monoclinic Cr₄Mo₃ (C2/m)
functional: PET-OMat-S (machine-learned potential)
Voigt–Reuss–Hill shear modulus: 99.13 GPa
E_Hill: 259.7 GPa
Poisson's ratio (Hill): 0.310
polycrystalline longitudinal elastic wave velocity vl: 6.426 km/s
vt (polycrystal): 3.371 km/s
elastic-constant Debye temperature TD: 471.6 K

RhNiTi2Al4 (Imm2)
functional: SevenNet-0 (machine-learned potential)
remark: doubtful: it relaxed to a cell whose proportions differ from the given one's by over 8%
wavenumber of the lowest-lying optical phonon at the Brillouin zone centre (negative if imaginary): 49.10 cm^-1

orthorhombic NaCuIn₂Se₄ (Fmm2)
functional: TASK
strong-absorption onset (α = 10 μm⁻¹): 2.064 eV
reflectance at 589 nm: 22.76 %
index of refraction at 589 nm: 2.705
imaginary refractive index (589 nm): 0.529
index of refraction at 193 nm: 2.079
imaginary refractive index (193 nm): 1.246

PtNi6Au (P4/mmm), -1.5% biaxial strain in the (001) plane
functional: SevenNet-0 (machine-learned potential)
mean atomic volume: 12.3 Å^3/atom

trigonal Mg₂SnS₂Te (P3m1)
functional: TASK
computed E_gap: 1.22 eV

orthorhombic NiAgCu₆ (Pmm2)
functional: PET-OMat-S (machine-learned potential)
mean atomic volume: 12.5 Å^3/atom

trigonal HgBe₇S₆Se₂ (P3m1)
functional: PBEsol
strong-absorption onset (α = 10 μm⁻¹): 3.670 eV
reflectance at 589 nm: 21.46 %
index of refraction at 589 nm: 2.724
imaginary refractive index (589 nm): 0.061
index of refraction at 193 nm: 3.382
imaginary refractive index (193 nm): 2.517

L12 Pd₃Sn (Pm3̄m), -2% biaxial strain in the (001) plane
functional: PBEsol
strain energy: 9.170 meV per atom
direction-averaged in-plane stress σip (positive for tension): -5.022 GPa

orthorhombic Hf₂RuPdP₂ (Ama2)
functional: MACE-MPA-0 (machine-learned potential)
mean atomic volume: 17.7 Å^3/atom

tetragonal BaAu₂AlSn (P4/nmm)
functional: HSE06
remark: doubtful: it includes the strain energy of another functional's geometry
heat of formation: -0.62 eV atom⁻¹

cubic As₄PbS₈ (F4̄3m), at 4.5 GPa
functional: PBEsol
near-Fermi-level density of states (DOS, window half-width ≈ 0.4 eV): 0.312 states/eV per atom

D1a WNi₄, -1.2% uniaxial strain along [110]
functional: r2SCAN
near-Fermi-level density of states (DOS, window half-width ≈ 0.2 eV): 0.879 states/eV per atom
strain energy: 1.311 meV per atom
uniaxial stress σ (positive in tension): -2.800 GPa

tetragonal CS₂ (P4₂/mnm), at 1.5 GPa
functional: rVV10
remark: doubtful
direction-averaged hole mass mh (harmonic mean): 0.778 mₑ

triclinic Zn₃SnHg₂S₆ (P1), -3.6% uniaxial strain along [100], other dimensions held
functional: r2SCAN
computed E_gap: 0.78 eV

rhombohedral Cu₂Se₃ (R3̄m)
functional: LDA (VWN)
near-Fermi-level density of states (DOS, window half-width ≈ 0.2 eV): 0.554 states/eV per atom

tetragonal Y₂Cu₄Pb₅ (I4/mmm)
functional: r2SCAN+rVV10
mean atomic volume: 22.2 Å^3/atom

cubic V₆SnPb (Pm3̄)
functional: r2SCAN
compression modulus: 171 GPa

triclinic ordered Hf₀.₂₅Zr₀.₇₅O₂ (P1), -0.75% biaxial strain in the (001) plane
functional: r2SCAN+rVV10
remark: doubtful
electron effective mass: 1.90 mₑ

monoclinic C₂F₄ (P2₁/c), at 2 GPa
functional: BLYP+D3(BJ)
mean atomic volume: 11.1 Å^3/atom

monoclinic CrV₃P₄ (Pm), -1% biaxial strain in the (001) plane
functional: HSEsol
computed E_gap: 0.00 eV

ZrAuGa (P63/mmc)
functional: HSE06
near-Fermi-level density of states (DOS, window half-width ≈ 0.2 eV): 0.584 states/eV per atom
Voigt–Reuss–Hill shear modulus: 61.12 GPa
E_Hill: 159.3 GPa
elastic stiffness c11: 263.7 GPa
elastic stiffness c12: 90.86 GPa
elastic stiffness c13: 102.6 GPa

CsKIn2O2 (Cm)
functional: HSE06
computed minimum direct energy gap: 1.882 eV

tetragonal Ba₂CoOsO₆ (I4/mmm)
functional: HSE06
remark: not the ground state
computed E_gap: 0.00 eV

orthorhombic AgSbTe₂ (Amm2)
functional: SevenNet-l3i5 (machine-learned potential)
mean atomic volume: 28.7 Å^3/atom
expt.: AgSbTe2 (P4/mmm): volume 27.91 Å³/atom (293 K, diffraction)

tetragonal Ba₂Pt₃CuSn₄ (P4̄m2), +1.5% uniaxial strain along [001]
functional: r2SCAN+SOC
near-Fermi-level density of states (DOS, window half-width ≈ 0.2 eV): 0.479 states/eV per atom

orthorhombic ordered ZnSe₀.₁₂₅Te₀.₈₇₅ (Pmm2)
functional: LAK
direction-averaged hole mass mh (harmonic mean): 0.251 mₑ

orthorhombic Ge₂C₃ (Imm2)
functional: r2SCAN+rVV10
mean atomic volume: 11.1 Å^3/atom

Sc3Rh2Pt (P4/mmm)
functional: PET-OMAD-S (machine-learned potential)
heat of formation: -1.07 eV atom⁻¹

monoclinic VSn₂S₄Se₂ (C2/m)
functional: vdW-DF
remark: doubtful: it includes the strain energy of another functional's geometry
heat of formation: -0.58 eV atom⁻¹

tetragonal BeMg₃S₄ (I4̄2m)
functional: r2SCAN
direction-averaged hole mass mh (harmonic mean): 0.677 mₑ
Voigt–Reuss–Hill shear modulus: 28.08 GPa
E_Hill: 74.13 GPa
elastic stiffness c11: 92.81 GPa
elastic stiffness c12: 56.55 GPa

rhombohedral MgAlInSiO₆ (R3)
functional: BEEF-vdW
direction-averaged hole mass mh (harmonic mean): 2.165 mₑ

rhombohedral Fe₂Ir₂Pd₃ (R3m)
functional: HSEsol
near-Fermi-level density of states (DOS, window half-width ≈ 0.2 eV): 0.505 states/eV per atom
DOS spin polarization near EF: -39.61 %
largest on-site spin moment: 3.498 μB